DFT results

Task: estimate the DFT code (PBEsol) result for Si: silicon with 1 Ge and 1 Sb added, and 3 Si removed, in charge state −1, structure 855f07.
Answer: energy referenced to the starting point -1.20 eV

Q: What does r2SCAN give for the (221) facet of L12 Pt₃Ga?
A: The surface formation energy is 1.7 J m⁻².

Task: estimate the r2SCAN+rVV10 result for monoclinic CsRbPtGe (P2₁/m, #11).
Answer: formation energy per atom -0.3 eV atom⁻¹

Q: What does PBE give for the (10-13) surface of LaAuSi (P63/mmc)?
A: The surface formation energy is 1.0 J m⁻².

Task: estimate the r2SCAN result for La2O2Te (I4/mmm).
Answer: volume 22 A^3/atom
Experiment gives La2O2Te (I4/mmm) a volume of 22.26 Å³/atom (diffraction).

Q: What does r2SCAN+rVV10 give for the (111) facet of tetragonal RaSeS (P4/mmm, #123)?
A: The surface formation energy is 0.4 J m⁻².

Task: estimate the the study of a defect (r2SCAN+rVV10, against HSE06's band edges) result for the H interstitial (Hᵢ) in orthorhombic LiCu₂I₃ (Imm2, #44).
Answer: mid-gap defect formation energy in the most favourable chemical-potential limit 1.00 eV

Q: What does r2SCAN ΔSCF with a full core hole give for a surface of H₃CO–Si(O)(O)–Si–CH₃ dimers at a strain of +1%?
A: The O 1s binding energy shift is 0.33 eV and the Si 2p binding energy shift of the left atom is 2.54 eV.

Task: estimate the HSE06 result for LiBiO2 (P4/nmm).
Answer: theoretical band gap Eg 1.7 eV

Task: estimate the the study of doping limits (r2SCAN+rVV10, against HSE06's band edges) result for rhombohedral ordered BaTe₀.₅Se₀.₅ (R3̄m, #166).
Answer: p-type dopability limit above the valence band edge -0.44 eV, n-type pinning energy below the CBM -1.65 eV and larger of the n-type and p-type doping limits -0.44 eV

Task: estimate the VASP (PBEsol) result for a crystal of CuGaO₂ grown at anion share 0.8, copper share 0.5 and a temperature of 500 °C, with magnesium doping of 10^18.5 per cm³.
Answer: log₁₀(p/cm⁻³) 18.80

Q: What does r2SCAN+rVV10 give for the (001) facet of β-zirconium monosilicide?
A: The surface formation energy is 2.1 J m⁻².

Task: estimate the PBE result for the (110) surface of ThRh3 (Pm-3m).
Answer: surface formation energy 1.7 J m⁻²

Task: estimate the r2SCAN+D4 result for trigonal Cd₂ZnCl₆ (P3̄1m, #162).
Answer: minimum splitting between the top two valence bands near the VBM 0.00 eV, minimum eigenvalue of the hole effective-mass tensor 1.46 m₀, mh* along the heaviest direction 5.25 m₀ and energy separation to the next band at the valence band maximum 0.27 eV

Q: What does r2SCAN+rVV10 give for tetragonal LiThPbSb (P4/nmm, #129)?
A: The crystallographic density Dx is 9.02 g/cc, the E_compound − E_competing phases is -1 meV atom⁻¹, the cohesive energy (E_coh) is 4.17 eV atom⁻¹ and the total DOS at the Fermi energy is 0.15 per eV per atom.

Q: What does VASP (r2SCAN) give for GaP doped with 1 × 10¹⁷ cm⁻³ cadmium at a strain of +0.5% (remark: the next with an even envelope)?
A: The energy separation to the next level is 29.0 meV.

Q: What does r2SCAN+rVV10 give for LaCuS2 (P21/c)?
A: The volume is 20 A^3/atom.
Measurements on LaCuS2 (P21/c) find a volume of 20.86 Å³/atom (diffraction).

Q: What does Quantum ESPRESSO (PBE) give for cubic (3C) carbon 20 microns thick at a doping level of 2.8 x 10^16 cm^-3 (remark: an upper limit)?
A: The log10 of the tunneling current at the breakdown voltage is -20 A/cm².

Task: estimate the HSE06 result for monoclinic TlBiO₂(NO₃)₂ (P2/c, #13).
Answer: theoretical lowest direct bandgap 2.89 eV

Task: estimate the r2SCAN result for monoclinic Cs₃Mg(PH₂)₂(PO₄) (P2₁, #4).
Answer: crystallographic density Dx 3.02 g/cc, E_compound − E_competing phases 61 meV atom⁻¹ and cohesive energy (E_coh) 3.72 eV atom⁻¹

Task: estimate the r2SCAN result for K2SnTeO6 (R3).
Answer: crystallographic density Dx 4.51 g/cc, E_compound − E_competing phases -25 meV atom⁻¹ and cohesive energy (E_coh) 4.10 eV atom⁻¹

Task: estimate the r2SCAN result for monoclinic K₈(O₂)(PO₄)₂ (C2/m, #12).
Answer: volume 17 A^3/atom

Q: What does r2SCAN give for tetragonal Ti₁₆N₁₅ (P4/mmm, #123)?
A: The formation energy per atom is -1.9 eV atom⁻¹.

Task: estimate the DFT code (PBE) result for Cu/Ru(0001) under −1% strain at 200 °C and 100 Pa (remark: counted from water less hydrogen).
Answer: ΔE(O*) 0.70 eV

Q: What does r2SCAN give for trigonal Ag₂CrO₂ (P3̄m1, #164)?
A: The Wulff shape elongation is 1, the Wulff shape flatness is 1.13, the average surface energy of the equilibrium crystal shape is 1.00 J m⁻², the formation energy ΔEf for a 5 nm crystallite is -1.216 eV atom⁻¹ and the area fraction of {0001} facets in the Wulff shape is 30 %.

Task: estimate the PBE result for the (110) facet of cubic YNi (Pm3̄m, #221) (non-spin-polarized).
Answer: surface formation energy 1.1 J m⁻²

Task: estimate the r2SCAN+rVV10 result for the (111) facet of cubic YPt (Pm3̄m, #221).
Answer: electron work function 3.3 eV

Task: estimate the PBEsol line-up and work functions (HSE06 valence edge cancels) result for the junction between rhodium and the (110) face of GaP.
Answer: pinning factor S 0.088

Q: What does r2SCAN give for α-lithium gallate (R3̄m, #166)?
A: The ε∞ (r2SCAN) is 3.46.
In the lab, LiGaO2 (Pna21) shows an electronic permittivity of 3.05 (along a).

Q: What does HSE06 give for La4N2Te3 (C2/m)?
A: The theoretical lowest direct bandgap is 1.91 eV.

Task: estimate the r2SCAN result for the H interstitial (Hᵢ) in orthorhombic Ni₃BeAlSi (Cmcm, #63).
Answer: Eb of one added H atom -0.97 eV, change in cell volume induced by one extra hydrogen atom 3.4 Å³ and ΔM_tot of the cell on adding one H atom 0.00 μB

Task: estimate the HSE06 result for tetragonal TlOCl (thallium oxychloride) (P4/nmm, #129).
Answer: theoretical band gap Eg 0.0 eV